First-principles data

With PET-OMAD-S (machine-learned potential), we obtain for wurtzite InP (remark: without LO-TO splitting) a highest-frequency Γ mode without LO–TO splitting of 320 1/cm. As measured, InP (zincblende, F-43m) has a highest zone-centre phonon of 308.2 cm⁻¹ (4.2 K, quoted from earlier work).

With PBE+D3(BJ), we obtain for WMoSe2Te2 (P-6m2) (-0.5% biaxial strain in the (0001) plane) (remark: without LO-TO splitting) a highest-frequency Γ mode without LO–TO splitting of 338 1/cm.

Calculations on In2GaP2As (Imm2) with DFT (r2SCAN) (remark: without LO-TO splitting) yield a highest-frequency Γ mode without LO–TO splitting of 355 1/cm.

Calculations on Ga4PN2Sb (I-42m) with PBE+D3(BJ) (remark: without LO-TO splitting) yield a highest-frequency Γ mode without LO–TO splitting of 451 1/cm.